First-principles data

| Compound | Space group | Case | Functional | Remark | Result | expt. |
|---|---|---|---|---|---|---|
| zinc-blende tin antimonide | - | - | SevenNet-0 (machine-learned potential) | - | volume 39.1 Å³/atom | SnSb (Fm-3m): volume 28.79 Å³/atom (diffraction) |
| ZnCd$_{2}$S$_{3}$ | No. 44 | - | DFT (PBEsol) | - | calculated smallest direct gap 1.358 eV | - |
| Li2V3NbO8 | R-3m | - | DFT (PBE) | - | formation energy -2.38 eV/atom | - |
| AlGaAsSb | No. 156 | under 1 GPa | DFT (PBEsol) | - | calculated band gap 0.30 eV | - |
| Ba$_{2}$C | No. 166 | - | r²SCAN+D3(BJ) | - | volume 35.8 Å³/atom | - |
| HfSSe | - | 2D form | DFT-LDA | - | mean distance to the nearest neighbour 2.551 Å; height between the outermost atoms 2.997 Å; lattice constant a 3.619 Å; mean distance from the Hf site to its 6 nearest neighbours 2.573 Å | - |
| Zn5S4Se | I-4m2 | - | HSE06 hybrid DFT | - | calculated band gap 3.16 eV | - |
| HfWO5 | I4mm | - | DFT (PBEsol) | - | calculated band gap 1.48 eV | - |
| TiZrHf$_{2}$Si$_{4}$ | No. 6 | biaxially strained by +1.5% in the (100) plane, cell otherwise fixed | DFT (PBE) | - | calculated band gap 0.00 eV | - |
| CsCl-type AgGd | - | - | PW91 | - | magnetic moment 3.58 μB/atom | - |
| In2GaAlP4 | R3m | at 2 GPa | r²SCANh | - | calculated smallest direct gap 1.871 eV | - |
| indium nitride | No. 187 | optimized from the WC prototype | DFT-LDA | - | volume 12.6 Å³/atom | InN (P63mc): volume 15.39 Å³/atom (diffraction) |
| Nb$_{5}$C$_{6}$ | No. 193 | constrained to the Nb$_{5}$N$_{6}$ lattice | r2SCAN meta-GGA | - | mean distance to the nearest neighbour 2.159 Å; mean distance from the C site to its 5 nearest neighbours 2.165 Å | - |
| ordered Al$_{0.75}$In$_{0.25}$N | No. 8 | uniaxial strain ε = +1.5% along [010] | r2SCAN meta-GGA | - | electron effective mass 0.25 m_e | - |
| Ga$_{4}$SrBaTe$_{8}$ | No. 5 | - | r²SCAN+D3(BJ) | - | hole mass (harmonic mean over directions) 0.282 m_e | - |
| rubidium chloride | No. 221 | (110) plane strained biaxially by +0.5% | DFT (PBEsol) | - | calculated smallest direct gap 4.990 eV | unstrained RbCl (NaCl structure, Fm-3m): band gap 8.5 eV |
| δ-molybdenum mononitride | No. 186 | - | MS2 | - | density of states within about 0.4 eV of the Fermi level 0.385 states/eV per atom | - |
| Ni$_{2}$CoMn | No. 47 | uniaxial strain ε = -1.2% along [100] | DFT (PBEsol) | - | magnetic moment 0.00 μB/atom | - |
| ordered Mg$_{0.75}$Zn$_{0.25}$O | No. 123 | uniaxial strain ε = -4.5% along [001] | DFT-LDA | - | static dielectric constant 13.0 | - |
| TaSiC$_{2}$ | No. 115 | - | LAK | - | density of states within about 0.2 eV of the Fermi level 0.513 states/eV per atom; mean Fermi velocity 4.121 10⁵ m/s | - |
| ordered Zr$_{0.5}$Ti$_{0.5}$Se$_{2}$ | No. 115 | - | PBE+D3(BJ) | doubtful: the gap is so narrow that the bands may be crossed or inverted | calculated smallest direct gap 0.105 eV | - |
| ScSi$_{2}$NbO$_{8}$ | No. 119 | - | MACE-MPA-0+D3(BJ) (machine-learned potential) | - | bulk modulus 210 GPa | - |
| In2AlAs3 | P3m1 | - | DFT (PBEsol) | - | bulk modulus 61 GPa | - |
| TiZrHfN$_{3}$ | No. 156 | (0001) plane strained biaxially by -2.4% | r2SCAN meta-GGA | - | lattice constant a 3.082 Å; lattice constant c 7.847 Å; density 9.251 g/cm³; mean distance to the nearest neighbour 2.181 Å; shortest distance from N to its first shell of neighbours 2.124 Å; longest distance from N to its first shell of neighbours 2.287 Å | - |